Crystal	Space group	Functional	Remark	Result	expt.
2H delafossite CrCuO2	-	r2SCAN+U	-	maximum magnetic moment on an individual atom 2.44 μ_B; volume magnetization μ0M 0.00 T; energy of the lowest non-ferromagnetic order relative to the ferromagnetic state -7 meV per magnetic atom	CrCuO2 (R-3m): ordered moment 2.8 μB (for Cr, give or take 0.2, the largest moment of an elliptical helix, at 5 K, by neutron diffraction, on a single crystal)
Cs24Cr7O28As	P1	r2SCAN	the magnetic order is undecided	maximum magnetic moment on an individual atom 2.05 μ_B; volume magnetization μ0M 0.02 T; energy of the lowest non-ferromagnetic order relative to the ferromagnetic state -39 meV per magnetic atom	-
Ta7AuBa8O16N8	P4mm	r2SCAN	-	maximum magnetic moment on an individual atom 0.66 μ_B; volume magnetization μ0M 0.00 T; energy of the lowest non-ferromagnetic order relative to the ferromagnetic state -50 meV per magnetic atom	-
Hg2La	P6/mmm	r2SCAN+D4	-	maximum magnetic moment on an individual atom 0.13 μ_B; volume magnetization μ0M 0.04 T; modulus of the electron spin polarization P(EF) 25 %; energy of the lowest non-ferromagnetic order relative to the ferromagnetic state 8 meV per magnetic atom	-
AlTi4C2	Cmcm	r2SCAN	-	maximum magnetic moment on an individual atom 0.24 μ_B; volume magnetization μ0M 0.00 T; modulus of the electron spin polarization P(EF) 0.00 %; energy of the lowest non-ferromagnetic order relative to the ferromagnetic state -5 meV per magnetic atom	-
CrTi2O6	P-31m	PBEsol	-	maximum magnetic moment on an individual atom 1.70 μ_B; volume magnetization μ0M 0.27 T; modulus of the electron spin polarization P(EF) 100 %; energy of the lowest non-ferromagnetic order relative to the ferromagnetic state 61 meV per magnetic atom	-
Sn16In31HfS16	P2	r2SCAN+rVV10	the magnetic order is undecided	maximum magnetic moment on an individual atom 0.26 μ_B; volume magnetization μ0M 0.00 T; modulus of the electron spin polarization P(EF) 0.00 %; energy of the lowest non-ferromagnetic order relative to the ferromagnetic state -2 meV per magnetic atom	-
Mo7CuBa24O48	P1	r2SCAN	the magnetic order is undecided	maximum magnetic moment on an individual atom 0.53 μ_B; volume magnetization μ0M 0.01 T; energy of the lowest non-ferromagnetic order relative to the ferromagnetic state 0.0 meV per magnetic atom	-
SrNiIr	Imma	r2SCAN+rVV10	-	maximum magnetic moment on an individual atom 0.29 μ_B; volume magnetization μ0M 0.07 T; modulus of the electron spin polarization P(EF) 4 %; energy of the lowest non-ferromagnetic order relative to the ferromagnetic state 4 meV per magnetic atom	-
Mn2Th3Ge7	Cmmm	r2SCAN	-	maximum magnetic moment on an individual atom 2.59 μ_B; volume magnetization μ0M 0.00 T; modulus of the electron spin polarization P(EF) 0.00 %; energy of the lowest non-ferromagnetic order relative to the ferromagnetic state -68 meV per magnetic atom	-
Mn3Rb4F10	I4/mmm	r2SCAN+U	-	maximum magnetic moment on an individual atom 4.26 μ_B; volume magnetization μ0M 0.00 T; energy of the lowest non-ferromagnetic order relative to the ferromagnetic state -26 meV per magnetic atom	-
V2FeO6	P-1	r2SCAN+U	-	maximum magnetic moment on an individual atom 3.44 μ_B; volume magnetization μ0M 0.00 T; energy of the lowest non-ferromagnetic order relative to the ferromagnetic state -4 meV per magnetic atom	-
SnZr3N	Pm-3m	r2SCAN	the magnetic order is undecided	maximum magnetic moment on an individual atom 0.23 μ_B; volume magnetization μ0M 0.24 T; modulus of the electron spin polarization P(EF) 53 %; energy of the lowest non-ferromagnetic order relative to the ferromagnetic state 6 meV per magnetic atom	-
CoNi4Li3O8	C2/m	r2SCAN	the magnetic order is undecided	maximum magnetic moment on an individual atom 1.59 μ_B; volume magnetization μ0M 0.17 T; modulus of the electron spin polarization P(EF) 100 %; energy of the lowest non-ferromagnetic order relative to the ferromagnetic state -63 meV per magnetic atom	-
Ni16HfSi15O48	P1	r2SCAN+U	-	maximum magnetic moment on an individual atom 1.72 μ_B; volume magnetization μ0M 0.00 T; energy of the lowest non-ferromagnetic order relative to the ferromagnetic state -2 meV per magnetic atom	-
AlFe3Mn4	C2/m	r2SCAN	-	maximum magnetic moment on an individual atom 3.40 μ_B; volume magnetization μ0M 0.00 T; modulus of the electron spin polarization P(EF) 0.00 %	-
Cr6DyGe6	Amm2	r2SCAN	4f moments left out	maximum magnetic moment on an individual atom 2.82 μ_B; volume magnetization μ0M 0.00 T; modulus of the electron spin polarization P(EF) 0.00 %; energy of the lowest non-ferromagnetic order relative to the ferromagnetic state -244 meV per magnetic atom	-
Sc15PtZn8O32	C2/m	HSE06	the magnetic order is undecided	maximum magnetic moment on an individual atom 0.50 μ_B; volume magnetization μ0M 0.02 T	-
Ti7NbC16O48	P-1	r2SCANh	the magnetic order is undecided	maximum magnetic moment on an individual atom 0.39 μ_B; volume magnetization μ0M 0.01 T	-
Pt2MnSc	P4/mmm	r2SCAN	-	maximum magnetic moment on an individual atom 4.02 μ_B; volume magnetization μ0M 0.00 T; modulus of the electron spin polarization P(EF) 0.00 %; energy of the lowest non-ferromagnetic order relative to the ferromagnetic state -91 meV per magnetic atom	-
GaBi2Se4	R-3m	r2SCAN+rVV10	the magnetic order is undecided	maximum magnetic moment on an individual atom 0.16 μ_B; volume magnetization μ0M 0.00 T; modulus of the electron spin polarization P(EF) 0.00 %; energy of the lowest non-ferromagnetic order relative to the ferromagnetic state -3 meV per magnetic atom	-
Zn3CoSc4	P4/mmm	r2SCAN	-	maximum magnetic moment on an individual atom 1.43 μ_B; volume magnetization μ0M 0.00 T; modulus of the electron spin polarization P(EF) 0.00 %; energy of the lowest non-ferromagnetic order relative to the ferromagnetic state -5 meV per magnetic atom	-
Pd	-	r2SCAN	-	maximum magnetic moment on an individual atom 0.44 μ_B; volume magnetization μ0M 0.32 T; modulus of the electron spin polarization P(EF) 80 %; energy of the lowest non-ferromagnetic order relative to the ferromagnetic state 12 meV per magnetic atom	-
CoSc3C4	Immm	r2SCAN+rVV10	-	maximum magnetic moment on an individual atom 0.55 μ_B; volume magnetization μ0M 0.00 T; modulus of the electron spin polarization P(EF) 0.00 %; energy of the lowest non-ferromagnetic order relative to the ferromagnetic state -5 meV per magnetic atom	-